| Formula | Space group | System | Method | Remark | Result | observed |
|---|---|---|---|---|---|---|
| GeSi₅ | No. 25 | B-for-Si substitution (B_Si) (site 1 of 7), 1 of 40 replaced | HSE06 | - | calculated maximum gap around the Fermi energy 0.895 eV; calculated energy gap between occupied and unoccupied states 0.000 eV | - |
| Cs₂Sn₂O₃ (cesium tin oxide) | No. 166 | Ba-for-Cs substitution (Ba_Cs) (site 2 of 2), Ba doping level: 12.5% | HSE06 | - | calculated maximum gap around the Fermi energy 1.445 eV; calculated energy gap between occupied and unoccupied states 0.000 eV | - |
| Ga₄AlAsSb₄ | No. 8 | neutral Sb on the Ga site (Sb_Ga) (site 2 of 4), 30-atom supercell | HSE12s | - | calculated maximum gap around the Fermi energy 0.438 eV | - |
| K₂LiAlH₆ (potassium lithium aluminum hydride) | No. 225 | Sr-for-K substitution (Sr_K), 1 of 8 replaced | HSE06 | - | calculated maximum gap around the Fermi energy 3.313 eV; calculated energy gap between occupied and unoccupied states 0.000 eV | - |
| Cd2P2O7 | P-1 | neutral P vacancy (site 1 of 2), 44-atom cell | r2SCAN+D4 | - | calculated maximum gap around the Fermi energy 1.603 eV; calculated energy gap between occupied and unoccupied states 1.603 eV | - |
| BeCN₂ | No. 119 | B-for-C substitution (B_C), 1 of 9 replaced | PBEsol | - | calculated maximum gap around the Fermi energy 3.419 eV; calculated energy gap between occupied and unoccupied states 0.000 eV | - |
| BiInMn2O6 | R3 | As substituting for Bi, 1 in 4 | HSE06 | - | calculated maximum gap around the Fermi energy 1.640 eV; calculated energy gap between occupied and unoccupied states 1.640 eV; net μ_spin per cell 32 μB; max. atomic spin moment ms 4.318 μB | - |
| ordered inverse spinel magnesium orthotitanate | - | Sc-for-Ti substitution (Sc_Ti), 1 of 4 replaced | M06-2X | - | calculated maximum gap around the Fermi energy 5.051 eV; calculated energy gap between occupied and unoccupied states 0.000 eV; net μ_spin per cell 1 μB; max. atomic spin moment ms 0.335 μB | - |
| tetragonal STO | No. 140 | Gd-for-Sr substitution (Gd_Sr), 1 of 8 replaced | HSE06 | - | calculated maximum gap around the Fermi energy 3.488 eV; calculated energy gap between occupied and unoccupied states 0.000 eV | undoped SrTiO3 (perovskite, I4/mcm): band gap 3.22 eV (single crystal, 8 K, photoluminescence) |
| GaAl₃As₂Sb₂ | No. 115 | neutral Al on the As site (Al_As), 32-atom supercell | HSE06 | - | calculated maximum gap around the Fermi energy 0.994 eV; calculated energy gap between occupied and unoccupied states 0.000 eV | - |
| K₂Li₂RhO₄ (potassium lithium rhodium oxide) | No. 12 | Na-for-Li substitution (Na_Li), Na doping level: 25% | MS1 | - | calculated maximum gap around the Fermi energy 1.104 eV; calculated energy gap between occupied and unoccupied states 0.369 eV | - |
| thallium tin trichloride | No. 148 | neutral Tl vacancy defect (v_Tl), 30-atom supercell | HSE06 | - | calculated maximum gap around the Fermi energy 3.185 eV; calculated energy gap between occupied and unoccupied states 0.844 eV; net μ_spin per cell 1 μB; max. atomic spin moment ms 0.361 μB | - |
| palmierite-type barium orthovanadate | - | Zr-for-vanadium substitution (Zr_V), 1 of 4 replaced | HSE06 | - | calculated maximum gap around the Fermi energy 3.171 eV; calculated energy gap between occupied and unoccupied states 1.770 eV; net μ_spin per cell 1 μB; max. atomic spin moment ms 0.443 μB | undoped Ba3V2O8 (R-3m): band gap 3.57 eV (powder, UV-vis diffuse reflectance) |
| Be₂Hg₂STe₃ | No. 25 | Mg-for-Be substitution (Mg_Be) (next to 4 Te), 1 of 8 replaced | HSE06 | - | calculated maximum gap around the Fermi energy 0.994 eV; calculated energy gap between occupied and unoccupied states 0.994 eV | - |
| chalcopyrite AGSe | - | Co-for-Ag substitution (Co_Ag), 1 of 8 replaced | HSE06 | doubtful: the moment doesn't fit the electron count, so bands are partly filled on this k-mesh | calculated maximum gap around the Fermi energy 1.087 eV; calculated energy gap between occupied and unoccupied states 0.000 eV; net μ_spin per cell 2.25 μB; max. atomic spin moment ms 2.108 μB | undoped AgGaSe2 (chalcopyrite, I-42d): band gap 1.8 eV (298 K, direct) |
| monoclinic Y2O3 | C2/m | Se substituting for O (site 5 of 5), 1 in 18 | HSE06 | - | calculated maximum gap around the Fermi energy 4.898 eV; calculated energy gap between occupied and unoccupied states 4.898 eV | undoped Y2O3 (Ia-3): band gap 5.6 eV (approximate value) |